First-principles data

1. Lu₄Ti₃O₁₂ in R-3: SevenNet-0+D3(BJ) (machine-learned potential) volume per atom 10.9 Å^3/atom
2. CoCuAl2 in P4/mmm, at 2.5 GPa: SevenNet-0 (machine-learned potential) volume per atom 12.4 Å^3/atom
3. ordered Hf₀.₁₂₅Zr₀.₇₅Ti₀.₁₂₅N in P2/m: DFT-PBEsol volume per atom 11.5 Å^3/atom
4. TeMoO₆ in P4/mmm, under an applied pressure of 10 GPa: PET-OMat-S (machine-learned potential) volume per atom 13.2 Å^3/atom
5. HgTe in P3₂21: PET-OMAD-S (machine-learned potential) volume per atom 29.9 Å^3/atom; vs observed: HgTe (F-43m): volume = 33.70 Å³/atom (diffraction)
6. WTi₂VO₈ in C2/m, -0.5% biaxial strain parallel to (010): PET-OMat-S (machine-learned potential) volume per atom 11.0 Å^3/atom
7. CdI2-type MgI₂, +1% biaxial strain parallel to (0001): CHGNet 0.3.0+D3(BJ) (machine-learned potential) volume per atom 33.5 Å^3/atom; vs observed: unstrained MgI2 (P-3m1): volume = 34.18 Å³/atom (150 K, diffraction)
8. ordered Ge₀.₇₅Sn₀.₂₅ in P3m1: DFT-PBE volume per atom 27.0 Å^3/atom